WMoS2Te2 [#187], under +2.25% shear between [11-20] and [0001] by r²SCAN+rVV10 => lowest optical phonon frequency at Γ (imaginary shown as negative) 22.97 cm⁻¹
La4N3F3 [#10] by DFT (LDA) => calculated Eg^dir 1.028 eV
wurtzite CuI [P63mc] by DFT-PBE => mean atomic volume 28.1 Å³/atom [experiment: volume 28.51 Å³/atom (diffraction)]
scandium aluminate [#148] by DFT (LDA) => lowest optical phonon frequency at Γ (imaginary shown as negative) 240.7 cm⁻¹, direction-averaged optical dielectric constant 4.168, static refractive index n(0) averaged over directions 2.041, refractive index difference ne − no -0.062
NaCl-type cesium bromide by DFT-r2SCAN (remark: doubtful) => hole conductivity effective mass (directional harmonic mean) 1.655 m₀
zirconium nitride chloride, 2D sheet, uniaxial ΔL/L0 = +0.75% along the in-plane direction orthogonal to a shortest lattice vector by SevenNet-0 (machine-learned potential) => strain-induced change in total energy 0.306 meV/atom, 2D uniaxial stress σ (positive in tension) 0.680 N/m
lanthanum niobate [#88] by PET-MAD-S 1.6 (machine-learned potential) => lowest optical phonon frequency at Γ (imaginary shown as negative) 78.39 cm⁻¹
Mn2AlGa2 [#65] by DFT-PBE => ρ 6.412 g/cm³, mean nearest-neighbour distance 2.596 Å, a-axis length 3.800 Å, unit-cell edge length c 2.743 Å, mean Ga-site bond distance (CN = 2) 2.534 Å
TiTaSi2 [#187] by DFT-PBEsol => near-Fermi-level density of states (DOS, window half-width ≈ 0.2 eV) 0.419 states/eV per atom, avg. Fermi velocity vF 6.561 10⁵ m/s
AuCu3-type LuGa3 by DFT-PBE => mean atomic volume 18.7 Å³/atom [experiment: volume 18.11 Å³/atom (diffraction)]
Nb3Te4 [#176] by DFT-r2SCAN => mean atomic volume 26.4 Å³/atom [experiment: volume 25.69 Å³/atom (diffraction)]
TiWAl2 [#47] by DFT-r2SCAN => near-Fermi-level density of states (DOS, window half-width ≈ 0.2 eV) 0.464 states/eV per atom, avg. Fermi velocity vF 4.509 10⁵ m/s